Task: estimate the DFT (PBEsol) result for monoclinic Zn2SnGeN4 (space group Pc, monoclinic) (-2% uniaxial strain along [100]).
Answer: energy relative to the unstrained cell 4.268 meV/atom and uniaxial stress, positive in tension -5.350 GPa

Task: estimate the r2SCAN+D3(BJ) result for rhombohedral dimolybdenum nitride (space group R-3m, rhombohedral).
Answer: density of states within about 0.2 eV of the Fermi level 0.535 states/eV per atom and mean Fermi velocity 4.109 10⁵ m/s

Q: What does DFT (PBEsol) give for tetragonal barium aluminum tantalate (space group P4/mmm, tetragonal) (+2% biaxial strain in the (001) plane, other dimensions held) (remark: doubtful)?
A: The mean electron effective mass is 0.43 m_e.

Task: estimate the rev-vdW-DF2 result for trigonal Pb2CdI6 (space group P3m1, trigonal).
Answer: mean electron effective mass 0.61 m_e

Q: What does GFN1-xTB (tight binding) give for Ge3C (space group P3m1)?
A: The density of states within about 0.2 eV of the Fermi level is 0.075 states/eV per atom, the shear modulus (Hill average) is 36.50 GPa, the Young's modulus (Hill average) is 97.01 GPa, the elastic constant C11 is 136.1 GPa, the elastic constant C12 is 76.39 GPa and the elastic constant C13 is 58.55 GPa.

Task: estimate the DFT-LDA result for trigonal WSSe (space group P-3m1, trigonal) (+2% uniaxial strain along [11-20]) (remark: doubtful).
Answer: mean electron effective mass 0.52 m_e

Q: What does PET-OMat-S (machine-learned potential) give for tetragonal TaWC2 (space group P4/mmm, tetragonal)?
A: The shear modulus (Hill average) is 166.6 GPa, the Young's modulus (Hill average) is 429.6 GPa, the elastic constant C11 is 548.0 GPa, the elastic constant C12 is 289.7 GPa, the elastic constant C13 is 173.0 GPa and the elastic constant C33 is 692.3 GPa.

Q: What does DFT (PBE) give for tetragonal TaRhCo2 (space group P4/mmm, tetragonal) (+1.5% biaxial strain in the (100) plane)?
A: The density of states within about 0.2 eV of the Fermi level is 0.836 states/eV per atom, the mean Fermi velocity is 3.034 10⁵ m/s, the energy relative to the unstrained cell is 6.590 meV/atom and the mean in-plane stress, positive in tension is 5.294 GPa.

Task: estimate the PET-OMAD-S (machine-learned potential) result for NiAs-type MoN (space group P63/mmc) (+0.5% biaxial strain in the (0001) plane).
Answer: energy relative to the unstrained cell 0.876 meV/atom and mean in-plane stress, positive in tension 2.855 GPa

Task: estimate the PET-OMAD-S (machine-learned potential) result for rhombohedral Sc3AlN4 (space group R-3m, rhombohedral) (-1% uniaxial strain along [11-20]).
Answer: volume 10.4 Å³/atom

Task: estimate the PET-OMat-S (machine-learned potential) result for monoclinic In5Al3N8 (space group C2/m, monoclinic) (C2/m order with 50% unlike pairs).
Answer: volume 11.3 Å³/atom

Q: What does LAK give for orthorhombic calcium iridate (space group Cmcm, orthorhombic) (remark: doubtful: it includes the strain energy of another functional's geometry)?
A: The formation energy is -1.97 eV/atom.

Q: What does DFT (PBE) give for YGaAlN3 (space group Cm)?
A: The mean electron effective mass is 0.69 m_e.

Task: estimate the PET-MAD-S 1.6 (machine-learned potential) result for B2 rubidium bromide.
Answer: volume 35.5 Å³/atom
In experiments on RbBr (Fm-3m), the volume is 40.65 Å³/atom (diffraction).

Task: estimate the DFT-LDA result for monoclinic Sb4Te3Se3 (space group Cm, monoclinic) (-0.75% biaxial strain in the (001) plane).
Answer: lattice constant a 19.27 Å, lattice constant b 4.098 Å, lattice constant c 7.163 Å, density 6.554 g/cm³, mean distance to the nearest neighbour 2.867 Å and shortest distance from Te to its first shell of neighbours 2.955 Å

Task: estimate the DFT (PBEsol) result for Na3Co3GeO8 (space group P2/m).
Answer: density 4.931 g/cm³, mean distance to the nearest neighbour 1.991 Å, lattice constant a 4.929 Å, lattice constant b 5.736 Å, lattice constant c 5.590 Å and β of the conventional cell 108.0 °